Within MACE-MPA-0 (machine-learned potential), Sr2P2O7 in C2/m is found to have a lowest optical phonon frequency at Γ (imaginary shown as negative) of 58.94 cm⁻¹. Y4Au3Li in P4/mmm was studied in GGA-PBEsol, where its DOS within ~0.2 eV of E_F equals 0.689 states/eV per atom, its Voigt–Reuss–Hill shear modulus equals 31.68 GPa, its Hill-averaged Young's modulus equals 81.81 GPa, its C11 equals 111.3 GPa, its C12 equals 52.77 GPa and its C13 equals 44.51 GPa. Within GGA-PBEsol, YCuMnGe2 in I-4m2 is found to have a bulk modulus K of 109 GPa. HgZn3SeTe2S in Pm was studied in HSE06, where its average distance from Te to its 4 nearest neighbors equals 2.700 Å and its average distance from S to its 4 nearest neighbors equals 2.452 Å. GaAlB2Sb4 in Amm2 was studied in r²SCAN, where its volume per atom equals 23 Å³ per atom. Within HSE06, MgLaCu2 in Fm-3m ((111) biaxial strain, ε = +3.6%) is found to have a computed VBM–CBM gap of 0.0 eV. Within GGA-PBEsol, 2H-YCuO2 in P6_3/mmc is found to have a lowest optical phonon frequency at Γ (imaginary shown as negative) of 37.48 cm⁻¹, a directionally averaged lattice thermal conductivity κ_L at room temperature of 16.64 W/(m·K), a lattice thermal conductivity perpendicular to the c axis at room temperature of 15.17 W/(m·K) and a mean phonon thermal conductivity κ_ph at room temperature, excluding phonon-isotope scattering of 16.88 W/(m·K). Ag4O3 in I4_1/amd was studied in HSE06, where its volume per atom equals 16 Å³ per atom. Within evGW0@PBEsol, SrScF5 in P-1 is found to have a computed E_g (direct) of 11.12 eV. Within r²SCAN, BaPdSiGe2 in Fmm2 is found to have a lattice parameter a of 6.420 Å, a cell length b of 6.436 Å, a length of lattice vector c of 10.21 Å, a density ρ of 6.571 g/cc, an avg. NN distance r_NN of 2.709 Å and an average distance from Ba to its 18 nearest neighbors of 3.481 Å. Within LDA, MgNbPt2 in P4/mmm is found to have a bulk modulus K of 192 GPa. Ga2Al2TeS3Se2 in P1 was studied in HSE06, where its volume per atom equals 25 Å³ per atom. Within GGA-PBEsol, Ta4Ga2CN in P-3m1 (lattice parameters set to Ta4Al2CN values) is found to have a DOS within ~0.2 eV of E_F of 0.322 states/eV per atom. YHfCu4 in P4/mmm was studied in HSE06, where its computed VBM–CBM gap equals 0.0 eV. Within PET-OMat-S (machine-learned potential), LaCo2SiAs in I4mm is found to have a C44 of 83.66 GPa, a Poisson's ratio (Hill) of 0.255, a longitudinal acoustic velocity (polycrystalline average) of 5.205 km s⁻¹, a transverse elastic wave velocity in the polycrystal of 2.986 km s⁻¹ and a Debye temperature Θ_D from the average sound velocity of 386.6 K. Within HSE06, MgLi2SnSe4 in I-4 is found to have an average electron effective mass of 0.32 m0. SbP3 in R32 (lattice parameters set to AsP3 values) was studied in r²SCAN, where its DOS within ~0.2 eV of E_F equals 0.394 states/eV per atom and its avg. Fermi velocity v_F equals 4.545 10⁵ m/s. TaNb in P21/m was studied in AM05, where its volume per atom equals 18 Å³ per atom. Within HSE06, ZrPtPd2 in Cmcm is found to have a DOS within ~0.2 eV of E_F of 0.210 states/eV per atom. La2NiPd3As4 in C222 was studied in optB88-vdW (remark: doubtful: it includes the strain energy of another functional's geometry), where its formation enthalpy equals -0.8 eV per atom. Within BEEF-vdW, WRu2Ir in P4/mmm is found to have a formation enthalpy of -0.2 eV per atom. RuPtGa2 in P4/mmm was studied in GGA-PBEsol, where its bulk modulus K equals 215 GPa. Within GGA-PBEsol, HfTaIn4 in P4/mmm (-1% biaxial strain in the (001) plane) (remark: without LO-TO splitting) is found to have a highest optical phonon frequency at Γ of 171 cm⁻¹. K2NaH2F in Cm was studied in r²SCAN, where its static relative permittivity equals 19. Within r²SCAN, Ti2MoSi6 in C222 is found to have a formation enthalpy of -0.5 eV per atom. Within PET-OMat-S (machine-learned potential), NbWRu6Si4 in I4/mmm (at a pressure of 4 GPa) is found to have a volume per atom of 13 Å³ per atom. Within HSE06, LaSc3S4 in Pm-3m (+0.75% biaxial strain in the (001) plane) is found to have a DOS within ~0.2 eV of E_F of 0.476 states/eV per atom, an energy relative to the unstrained structure of 1.759 meV per atom and a direction-averaged in-plane stress σ_ip (positive for tension) of 1.833 GPa. Within HSE06+D3(BJ), Hf2H4SeS3 in Cm is found to have a bulk modulus K of 21 GPa. YScAu4 in C2/m was studied in RPA@r²SCAN (remark: doubtful: it includes the strain energy of another functional's geometry), where its formation enthalpy equals -0.9 eV per atom. Within GGA-PBEsol, CaCdSi2N4 in I-4 is found to have a volume per atom of 12 Å³ per atom. Within PET-MAD-S 1.6 (machine-learned potential), RuS2 (ruthenium disulphide) in Pnnm is found to have a volume per atom of 15 Å³ per atom. When RuS2 (Pa-3) is measured, the volume is 14.72 Å³/atom (diffraction). Within rVV10, PbCr2I6 in C2/m is found to have a formation enthalpy of -0.7 eV per atom.